First-principles data

Crystal  Method  Emission energy Eem of Mn²⁺ [eV]
zincospiroffite (Zn₂Te₃O₈)  a hybrid's calculation of manganese's light (HSE06 ΔSCF on r²SCAN+U's structure, scaled to measurement)  1.67